formula, symmetry, system, method, result, experimental value
intermetallic FePt₃, "P4/mmm, #123", -, CHGNet 0.3.0 (machine-learned potential), volume 15 Å³/atom, FePt3 (Pm-3m): volume 14.42 Å³/atom (diffraction)
intermetallic WNi, "P4/mmm, #123", (001) plane strained biaxially by -1.6%, DFT-LDA, "density of states within about 0.2 eV of the Fermi level 0.927 states/eV per atom; mean Fermi velocity 4.378 10⁵ m/s; energy relative to the unstrained cell 6.178 meV/atom; mean in-plane stress, positive in tension -5.419 GPa", -